DFT results

| formula | space group | case | observed | method | remark | result |
|---|---|---|---|---|---|---|
| VFeCoNi | Pmmm | on the lattice of VFeCoAg | - | WC | doubtful | net spin moment 0.46 μB per atom |
| ZnN3 | P21/c | - | - | r2SCAN+D3(BJ) | - | average distance from the Zn site to its first coordination shell 2.111 Å |
| anorpiment (arsenic(III) sulfide) | - | pressurized to 2 GPa | As2S3 (amorphous) at ambient pressure: refractive index = 2.4 (fiber glass) | mTASK | - | absorption edge at α = 10 μm⁻¹ 3.387 eV; reflectance at 589 nm 20.90 %; real refractive index (589 nm) 2.684; extinction coefficient k at 589 nm 0.000; real refractive index (193 nm) 2.448; extinction coefficient k at 193 nm 1.727 |
| rhombohedral Na<sub>2</sub>CdSnCl<sub>6</sub> | R3 | - | - | DFT (PBEsol) | - | shear modulus (VRH average) 9.32 GPa; Young's modulus (Voigt–Reuss–Hill average) 25.29 GPa; elastic stiffness coefficient c<sub>11</sub> 41.17 GPa; elastic stiffness coefficient c<sub>12</sub> 23.69 GPa; elastic stiffness coefficient c<sub>13</sub> 24.13 GPa |
| rhombohedral KIrS<sub>2</sub> | R-3m | - | - | MACE-MPA-0 (machine-learned potential) | - | min. optical phonon freq. at Γ (imag. as negative) 99.77 cm⁻¹ |
| CoAl2 | I4/mmm | on the lattice of RuAl2 | - | SCAN | - | theoretical E<sub>g</sub> 0.00 eV |
| orthorhombic Fe<sub>3</sub>Co<sub>3</sub>PdNi<sub>5</sub> | Pmm2 | pressurized to 16 GPa | - | DFT (PBEsol) | - | net spin moment 1.35 μB per atom |
| monoclinic SnMo<sub>3</sub>SSe<sub>7</sub> | Pm | with the lattice vectors of VMo<sub>3</sub>SSe<sub>7</sub> | - | DFT-LDA | - | N(E) within ~0.4 eV of E<sub>F</sub> 0.211 states/eV per atom |
| tetragonal magnesium metastannate (MgSnO<sub>3</sub>) | P4mm | with the lattice vectors of MgTiO<sub>3</sub> | - | GW (G0W0 from PBE) | - | theoretical minimum direct energy gap 3.337 eV |
| cubic TiCo | Pm-3m | ε = -3.6% along [111], all other strain components zero | - | PBEsol+SOC | - | N(E) within ~0.2 eV of E<sub>F</sub> 1.188 states/eV per atom; maximum absolute site-resolved orbital moment m<sub>orb</sub> 0.021 μB |
| orthorhombic lead(II) oxide | - | under uniaxial strain of +1.6% in the [001] direction | unstrained PbO (massicot, Pbcm): refractive index = 2.51 (at 589 nm) | HSE06+BSE | - | n<sub>BSE</sub>(589 nm) 2.835 |
| orthorhombic Li<sub>3</sub>ClI<sub>2</sub> | Imm2 | - | - | r2SCAN meta-GGA | doubtful | average electron effective mass 0.42 m_0 |
| Co4N | Pm-3m | +2.25% biaxial strain in the (001) plane | Co4N (Pm-3m): ordered moment = 1.48 μB (film, for Co, 300 K, XMCD) | WC | - | N(E) within ~0.2 eV of E<sub>F</sub> 1.340 states/eV per atom; spin polarization near the Fermi level -79.34 %; largest atomic spin magnetic moment 1.904 μB |
| CO2 | P42/mnm | - | - | AFQMC | - | E<sub>coh</sub> 5.697 eV atom⁻¹ |
| monoclinic C<sub>2</sub>H<sub>4</sub>N<sub>4</sub> | P2<sub>1</sub>/c | pressurized to 0.5 GPa | C2H4N4 (P21/c) at ambient pressure: volume = 10.49 Å³/atom (diffraction) | rVV10 | - | average volume per atom 10.1 Å3/atom |
| TaVP2O10 | P4mm | at 6 GPa | - | HSE06+BSE | - | binding energy of the first direct exciton 0.968 eV; energy of the first bright exciton 2.628 eV |